DFT results

According to Boltzmann equation in r²SCAN, Mg2SnSiAs4 (space group I-4) has a relative coherence contribution to the lattice thermal conductivity at room temperature (BTE, r2SCAN) of 0.38 %, a maximum-to-minimum directional phonon thermal conductivity ratio at room temperature from the r²SCAN functional of 1, a κ_lat along the lowest-conductivity axis (T = 300 K, r²SCAN) of 14.44 W m⁻¹ K⁻¹, a mean fractional phonon linewidth ⟨Γ/ω⟩ at room temperature from r²SCAN of 0.6 % and an isotropic average of the lattice thermal conductivity tensor at room temperature (Boltzmann transport, r2SCAN meta-GGA) of 14.46 W m⁻¹ K⁻¹.
At the Meep, on r²SCAN with the gap of HSE06 level, tetragonal ordered CdGe₀.₅Si₀.₅P₂ (space group I4̄, No. 82) shows an ER of the wire-grid polarizer (WGP) at 193 nm of 22.7 dB and a wire-grid transmittance T at λ = 193 nm of 34 %.
According to DD-RSH-CAM with spin-orbit coupling, MgInBr3 (space group Pnma) has a calculated DD-RSH-CAM minimum direct gap minus fundamental gap of 0.37 eV.
According to r²SCAN+rVV10, orthorhombic FeMnP₂ (space group Pmc2₁, No. 26) has a formation energy of -0.53 eV/atom.
At the DFT (r2SCAN) level, α-O₇V₂Zn₂ shows a static dielectric constant of 9.4. In experiments on O7V2Zn2 (C2/c), the static permittivity is 9.67 (polycrystal, microwave dielectric measurement).
According to DFT (r2SCAN), CsCl-type PtSc has a crystallographic density D_x of 11.23 g/cm3, a ΔE vs. competing phases of 14 meV/atom and a DOS at E_F of 0.54 per eV per atom.
According to DFT (r2SCAN), rhombohedral Mo₃S₄ (space group R3̄, No. 148) has a formation energy of -0.79 eV/atom.
According to DFT (r2SCAN), trigonal AlCCrV (space group P3̄m1, No. 164) has a volume per atom of 11.6 Å³/atom.
At the first-order quasi-harmonic phonons in HSE06 (with r²SCAN's k-mesh correction) level, Al2AsP (space group P-4m2) shows an absolute ratio of negative- to positive-Grüneisen mode contributions to thermal expansion at room temperature (HSE06) of 25 %.
At the r²SCAN+rVV10 level, orthorhombic Hf₂NZn (041) (space group Cmcm, No. 63) shows an electron work function of 4.11 eV.
At the full matrix elements in PBEsol, on HSE06's bands level, tetragonal Al₂GeN₄Zn (space group I4̄2m, No. 121) shows an electron mobility calculated with full electron–phonon matrix elements of 920 cm² V⁻¹ s⁻¹ and a μ_p (full-matrix-element calculation) of 52 cm² V⁻¹ s⁻¹.
At the r²SCAN, static, by perturbation theory level, AsS2 (space group P21) shows a largest zero-frequency second-harmonic coefficient d for co-polarized fields of 35.69 pm/V and a powder average of the second-order non-linear coefficient d at zero frequency of 15.47 pm/V.
At the fully quasi-harmonic phonons in HSE06 (with r²SCAN's k-mesh correction) level, rhombohedral Ir₂PdSc₄ (space group R3̄m, No. 166) shows a directionally averaged coefficient of linear thermal expansion at room temperature from HSE06 within the full quasiharmonic approximation of 10.0 ×10⁻⁶ K⁻¹.
At the DFT (r2SCAN) level, orthorhombic AgGaS₄Zn₂ (space group Pmn2₁, No. 31) shows a formation energy of -0.80 eV/atom.
According to DFT (r2SCAN), orthorhombic InPdSr (210) (space group Pnma, No. 62) has a surface energy of 0.73 J/m².
At the hybrid DFT (HSE06) level, Zn2GeO4 (space group Pnma) shows a static dielectric constant of 6.7. In the lab, Zn2GeO4 (R-3) shows a static permittivity of 7.02 (polycrystal, infrared dispersion analysis).
At the DFT (r2SCAN) level, CaScAlSiO6 (space group P21/c) shows an electronic part of the relative permittivity at the r²SCAN level of 3.16.
At the r²SCAN+rVV10 level, cubic Cl₆Cs₂Pd (space group Fm3̄m, No. 225) shows a lattice contribution to the thermal conductivity along a at room temperature (Boltzmann transport, r2SCAN functional) of 1.09 W m⁻¹ K⁻¹, a κ_lat,b (300 K, BTE, r2SCAN) of 1.09 W m⁻¹ K⁻¹, a κ_L,c(300 K) from DFT (r2SCAN) + phonon BTE of 1.09 W m⁻¹ K⁻¹, a thermal-conductivity-weighted median phonon mean free path at room temperature from r2SCAN BTE calculations of 14.8 nm, an average LTC at room temperature excluding isotope scattering, from r2SCAN Boltzmann transport calculations of 1.09 W m⁻¹ K⁻¹ and a relative weight of four-phonon processes in the scattering of heat-conducting phonons at room temperature (r2SCAN Boltzmann transport) of 15.2 %.
At the r²SCAN+U, with HSE06's ε∞ level, Li2NiSiO4 (space group Pmn21) shows a max. k_t² of 12.5 %, a g_33,max of 143.8 mV m/N, a max. harvester FoM e31,f²/ε of 17.1 GPa and a largest squared coupling factor of the thickness-shear mode of 13.6 %.
According to strained cells' stresses (r²SCAN+rVV10), monoclinic LaS₆Sb₃ (space group P2₁/m, No. 11) has a longitudinal elastic modulus (AMSET input) of 57 GPa.
According to Boltzmann equation in r²SCAN, trigonal FeLaO₆Te (space group P3̄1c, No. 163) has a relative coherence contribution to the lattice thermal conductivity at room temperature (BTE, r2SCAN) of 6.56 % and an average phonon broadening relative to mode frequency at room temperature from the BTE with the r2SCAN functional of 1.66 %.
At the DD-r²SCANH level, monoclinic Al₂CaO₄ (space group P2₁/m, No. 11) shows an E_g^dir − E_g (DD-r2SCANH) of 0.00 eV.
At the r²SCAN+rVV10 level, orthorhombic ordered CdSe₀.₂S₀.₈ (space group Cmc2₁, No. 36) shows a crystallographic density D_x of 4.98 g/cm3, a ΔE vs. competing phases of 2 meV/atom and a cohesive energy of the solid of 2.94 eV/atom.
At the r²SCAN, with independent particles level, tetragonal MgRhZr (space group P4/nmm, No. 129) shows an imaginary part of the film's refractive index at 193 nm of 2.24, a film n at 193 nm of 1.24 and a thickness for OD 3 at 193 nm of 49 nm.
At the r²SCANh level, orthorhombic DyNO₄ (space group Aem2, No. 39) (remark: 4f moments left out) shows a magnetic moment per atom of 0.00 μB per atom.
At the DFT (r2SCAN) level, tetragonal double perovskite Ba₂O₆TaY shows a formation energy of -3.48 eV/atom.
According to r²SCANh, of the electrons alone, at long wavelengths, baddeleyite-type NbON (space group P21/c) has a Δn of 0.292 and an optical index n of 2.936.
According to DFT (r2SCAN), tetragonal B₃FeMo₄ (space group I4/mcm, No. 140) has a largest atom-resolved magnetic moment of 2.31 Bohr magnetons, a magnetization of 0.00 T, a magnitude of the spin polarisation of the Fermi-level density of states of 0.00 % and a FM stabilisation energy against the most favourable competing order of -29 meV per magnetic atom.
At the the Boltzmann equation for a metal (on r²SCAN's electron-phonon coupling, with PBEsol's spin-orbit correction) level, Li5Sn2 (space group R-3m) shows a conduction-electron mean free path at room temperature calculated with r2SCAN plus any correction for spin-orbit interaction of 14.6 nm, a r2SCAN electron-phonon resistivity at room temperature, SOC-corrected where applicable of 17.83 μΩ·cm, a 300 K resistivity of 8-nm-wide square nanowires from r2SCAN, corrected for spin-orbit interaction where applicable of 45.3 μΩ·cm, a Drude relaxation time at room temperature of 15.8 fs, a r2SCAN electrical resistivity anisotropy ratio (max/min, including any SOC correction) of 1.31 and a phonon-limited resistivity at room temperature along the most conductive direction (r2SCAN, with any spin-orbit correction) of 16.42 μΩ·cm.
At the r²SCAN+rVV10 level, tetragonal AlNdO₄Sr (110) (space group I4mm, No. 107) shows a surface energy of 1.64 J/m².
According to r²SCAN, at 300 K with vibrations, orthorhombic MgPRh₂ (space group Cmcm, No. 63) has a V(300 K) from r2SCAN with phonon contributions of 14.41 Å³/atom.
At the HSE06+D3 level, CaGeN2 (space group I-42d) shows a calculated energy band gap of 4.26 eV.